Simulation summary

Task: estimate the RPBE+D3 result for TeO3 [Pnma].
Answer: computed direct band gap 1.285 eV

Q: What does LAK give for SnGe4C [P3m1]?
A: The DOS within ~0.4 eV of E_F is 0.155 states/eV per atom.

In experiments on AlAs (F-43m), the band gap is 2.16 eV (298 K).
Task: estimate the GW (G0W0 from PBE) result for zinc-blende AlAs [F-43m].
Answer: computed band-gap energy 1.94 eV

Task: estimate the r2SCAN meta-GGA result for the ZnSnBi2 (11-20) surface [R3m] (9.2 Å slab) (remark: doubtful).
Answer: DOS within ~0.2 eV of E_F 0.111 states/eV per atom

Task: estimate the GGA-PBEsol result for a mercury-for-gallium substitution (4-fold site) in beta-gallium(III) oxide (with 8.33% mercury).
Answer: a 12.23 Å, lattice constant b 3.090 Å, length of lattice vector c 5.980 Å, mean dopant–neighbour distance over the 4 closest atoms 2.130 Å and change in cell volume per atom 3.288 %

Q: What does r2SCAN+D3(BJ) give for a nanosheet of Hf2SnS6 [C2/m] (thickness of 2 layers)?
A: The directional harmonic mean hole mass ⟨1/m_h*⟩⁻¹ is 0.433 m₀.

Measurements on NiGa2S4 (P-3m1) find a band gap of 1.6 eV (0 K, indirect absorption edge against temperature).
Q: What does PBE+D3(BJ) give for nickel gallium sulfide [P-3m1] (remark: not the ground state; doubtful: the gap is so narrow that the bands may be crossed or inverted)?
A: The computed band-gap energy is 0.07 eV.

Q: What does r2SCAN meta-GGA give for the Ga3PAs2 (010) surface [Imm2] (11.8 Å slab)?
A: The electron affinity is 3.98 eV.